Ga3AlN3P (P3m1) by r2SCAN => unit cell dimension a 3.329 Å, c lattice constant 11.04 Å, mass density 4.847 g/cm3, mean nearest-neighbour distance 1.975 Å
Hf4ZrS9Te (P3m1) by r²SCAN+D3(BJ) => unit cell dimension a 3.665 Å, c lattice constant 29.90 Å, mass density 5.829 g/cm3, mean nearest-neighbour distance 2.567 Å, shortest Te–neighbor distance in the first coordination shell 2.865 Å, maximum distance from Te to its first-shell neighbors 2.865 Å
HfPt2Au intermetallic (I4/mmm), (001)-plane biaxial strain: +0.5% by r2SCAN => unit cell dimension a 4.087 Å, c lattice constant 8.014 Å, mass density 19.00 g/cm3, mean nearest-neighbour distance 2.862 Å, shortest Au–neighbor distance in the first coordination shell 2.862 Å, maximum distance from Au to its first-shell neighbors 2.890 Å
ordered WSe1.5Te0.5 (P3m1), (0001)-plane biaxial strain: -1.5% by r²SCAN+rVV10 => unit cell dimension a 3.306 Å, c lattice constant 13.51 Å, mass density 9.507 g/cm3, mean nearest-neighbour distance 2.557 Å, shortest Te–neighbor distance in the first coordination shell 2.698 Å, maximum distance from Te to its first-shell neighbors 2.698 Å
InAl3As2Sb2 (R3m) by HSE06 => unit cell dimension a 4.266 Å, c lattice constant 41.83 Å, mass density 4.452 g/cm3, mean nearest-neighbour distance 2.571 Å, shortest As–neighbor distance in the first coordination shell 2.453 Å, maximum distance from As to its first-shell neighbors 2.654 Å
ordered Cd0.75Zn0.25O (P-43m) by HSE06 => unit cell dimension a 4.943 Å, mass density 6.415 g/cm3, mean nearest-neighbour distance 2.070 Å, shortest O–neighbor distance in the first coordination shell 1.997 Å, maximum distance from O to its first-shell neighbors 2.193 Å
dihafnium silicide (I4/mcm), ε_[110] = +2%, uniaxial by r2SCAN => unit cell dimension a 6.609 Å, c lattice constant 5.150 Å, mass density 11.37 g/cm3, mean nearest-neighbour distance 2.730 Å, shortest Si–neighbor distance in the first coordination shell 2.575 Å, maximum distance from Si to its first-shell neighbors 2.824 Å [experimental value: unstrained Hf2Si (I4/mcm): density 11.685 g/cm³ (X-ray); unstrained Hf2Si (tetragonal, I4/mcm): a = 6.48, c = 5.21 Å]
ZnGaAsS (R3m), (0001)-plane biaxial strain: +1.5% by r2SCAN => unit cell dimension a 3.980 Å, c lattice constant 19.02 Å, mass density 4.621 g/cm3, mean nearest-neighbour distance 2.388 Å, shortest As–neighbor distance in the first coordination shell 2.430 Å, maximum distance from As to its first-shell neighbors 2.430 Å
AgHg2AlS4 (I-42m) by HSE06 => unit cell dimension a 5.843 Å, c lattice constant 11.07 Å, mass density 5.839 g/cm3, mean nearest-neighbour distance 2.379 Å
TiGeSi2O8 (Immm), +0.8% biaxial strain in the (001) plane by r2SCAN => unit cell dimension a 5.627 Å, b-axis length 6.168 Å, c lattice constant 6.184 Å, mass density 4.714 g/cm3, mean nearest-neighbour distance 1.822 Å, shortest Ge–neighbor distance in the first coordination shell 1.877 Å
HfH2Se2 (C2/m) by r²SCAN+D3(BJ) => unit cell dimension a 6.499 Å, b-axis length 3.759 Å, c lattice constant 8.675 Å, mass density 5.305 g/cm3, mean nearest-neighbour distance 1.899 Å, average bond length from Se to its 4 closest atoms 2.785 Å
rutile germanium dioxide (P4_2/mnm), ε_[110] = +0.8%, uniaxial by r2SCAN => unit cell dimension a 4.434 Å, c lattice constant 2.870 Å, mass density 6.158 g/cm3, mean nearest-neighbour distance 1.881 Å, shortest Ge–neighbor distance in the first coordination shell 1.878 Å, maximum distance from Ge to its first-shell neighbors 1.927 Å [experimental value: unstrained GeO2 (rutile, P42/mnm): a = 4.39, c = 2.86 Å; unstrained GeO2 (α, tetragonal, P42/mnm): density 6.239 g/cm³ (293 K)]
Cs2YbCl4 (cesium ytterbium chloride) (I4/mmm), external pressure of 3 GPa by HSE06 => unit cell dimension a 5.248 Å, c lattice constant 16.68 Å, mass density 4.197 g/cm3, mean nearest-neighbour distance 2.825 Å, shortest Cl–neighbor distance in the first coordination shell 2.624 Å, maximum distance from Cl to its first-shell neighbors 2.708 Å
Co6Zn3Si2Ge (Cmmm), (001)-plane biaxial strain: -2% by r2SCAN => unit cell dimension a 3.834 Å, b-axis length 11.52 Å, c lattice constant 5.963 Å, mass density 8.555 g/cm3, mean nearest-neighbour distance 2.368 Å, shortest Co–neighbor distance in the first coordination shell 2.308 Å
Zr4LiCu (Cmmm) by r2SCAN => unit cell dimension a 4.579 Å, b-axis length 11.30 Å, c lattice constant 4.600 Å, mass density 6.074 g/cm3, mean nearest-neighbour distance 2.896 Å
Sn5GeSi3C (Cm), -1.5% biaxial strain in the (001) plane by r2SCAN => unit cell dimension a 21.15 Å, b-axis length 4.061 Å, c lattice constant 5.906 Å, mass density 5.177 g/cm3, mean nearest-neighbour distance 2.384 Å, shortest Si–neighbor distance in the first coordination shell 2.379 Å
MgPtPdAl (F-43m) by r2SCAN => unit cell dimension a 6.186 Å, mass density 9.899 g/cm3, mean nearest-neighbour distance 2.679 Å
In2Ti2O7 (indium titanium oxide) (C2/m) by HSE06 => unit cell dimension a 6.466 Å, b-axis length 9.074 Å, c lattice constant 5.202 Å, mass density 4.844 g/cm3, mean nearest-neighbour distance 1.876 Å, conventional-cell β 100.8 degrees
Sc3AlN4 (Cmmm), -1% biaxial strain in the (001) plane by r2SCAN => unit cell dimension a 6.154 Å, b-axis length 8.762 Å, c lattice constant 3.132 Å, mass density 4.285 g/cm3, mean nearest-neighbour distance 2.166 Å, shortest Sc–neighbor distance in the first coordination shell 2.192 Å
YSc2In2N5 (Cm), +1.5% biaxial strain in the (001) plane by r2SCAN => unit cell dimension a 11.04 Å, b-axis length 3.341 Å, c lattice constant 8.000 Å, mass density 6.212 g/cm3, mean nearest-neighbour distance 2.261 Å, shortest Sc–neighbor distance in the first coordination shell 2.216 Å
Co2Pt3Cu (P4/mmm) by r2SCAN => unit cell dimension a 2.704 Å, c lattice constant 10.98 Å, mass density 15.86 g/cm3, mean nearest-neighbour distance 2.632 Å, average bond length from Pt to its 12 closest atoms 2.666 Å
SnPbSi2CGe3 (Cm) by r2SCAN => unit cell dimension a 13.26 Å, b-axis length 3.932 Å, c lattice constant 6.861 Å, mass density 5.757 g/cm3, mean nearest-neighbour distance 2.240 Å, conventional-cell β 99.25 degrees
FeRh2Sb (iron rhodium antimonide) (I4/mmm) by PBEsol => unit cell dimension a 3.986 Å, c lattice constant 7.301 Å, mass density 10.98 g/cm3, mean nearest-neighbour distance 2.702 Å [experimental value: a = 4.067, c = 7.016 Å]
TaWS2Se2 (P3m1) by r²SCAN+D3(BJ) => unit cell dimension a 3.308 Å, c lattice constant 12.65 Å, mass density 8.128 g/cm3, mean nearest-neighbour distance 2.476 Å, shortest Se–neighbor distance in the first coordination shell 2.538 Å, maximum distance from Se to its first-shell neighbors 2.575 Å
ordered Mo1.5W0.5N (Pmm2), ε_[001] = -1%, uniaxial by r2SCAN => unit cell dimension a 2.887 Å, b-axis length 4.198 Å, c lattice constant 5.904 Å, mass density 11.60 g/cm3, mean nearest-neighbour distance 2.118 Å, shortest N–neighbor distance in the first coordination shell 2.114 Å
Nb2AlC MAX phase by r2SCAN => unit cell dimension a 3.104 Å, c lattice constant 13.94 Å, mass density 6.417 g/cm3, mean nearest-neighbour distance 2.355 Å [experimental value: a = 3.1, c = 13.8 Å (MAX phase), density 6.5 g/cm³]
Cd3ZnSe3Te (Cm), external pressure of 4.5 GPa by HSE06 => unit cell dimension a 15.70 Å, b-axis length 4.210 Å, c lattice constant 7.324 Å, mass density 5.945 g/cm3, mean nearest-neighbour distance 2.533 Å, shortest Se–neighbor distance in the first coordination shell 2.435 Å
TaNb2Cr2Mo intermetallic (Cmmm), (010)-plane biaxial strain: +1.2% by r2SCAN => unit cell dimension a 3.208 Å, b-axis length 4.503 Å, c lattice constant 12.96 Å, mass density 10.06 g/cm3, mean nearest-neighbour distance 2.649 Å, shortest Ta–neighbor distance in the first coordination shell 2.626 Å
NbV2In intermetallic (P4/mmm) by r2SCAN => unit cell dimension a 3.265 Å, c lattice constant 6.194 Å, mass density 7.788 g/cm3, mean nearest-neighbour distance 2.729 Å, average bond length from Nb to its 9 closest atoms 2.720 Å, average bond length from V to its 9 closest atoms 2.775 Å
ordered Sn0.25Ge0.625Si0.125 (P3m1) by r2SCAN => unit cell dimension a 4.152 Å, c lattice constant 13.63 Å, mass density 5.129 g/cm3, mean nearest-neighbour distance 2.490 Å, shortest Sn–neighbor distance in the first coordination shell 2.566 Å, maximum distance from Sn to its first-shell neighbors 2.668 Å
BaZrPt intermetallic (P4/nmm) by r2SCAN => unit cell dimension a 4.820 Å, c lattice constant 7.444 Å, mass density 8.135 g/cm3, mean nearest-neighbour distance 2.942 Å
EuMnSbF (Pmmn), external pressure of 3 GPa by PBEsol => unit cell dimension a 4.055 Å, b-axis length 4.112 Å, c lattice constant 8.927 Å, mass density 7.757 g/cm3, mean nearest-neighbour distance 2.528 Å, shortest F–neighbor distance in the first coordination shell 2.448 Å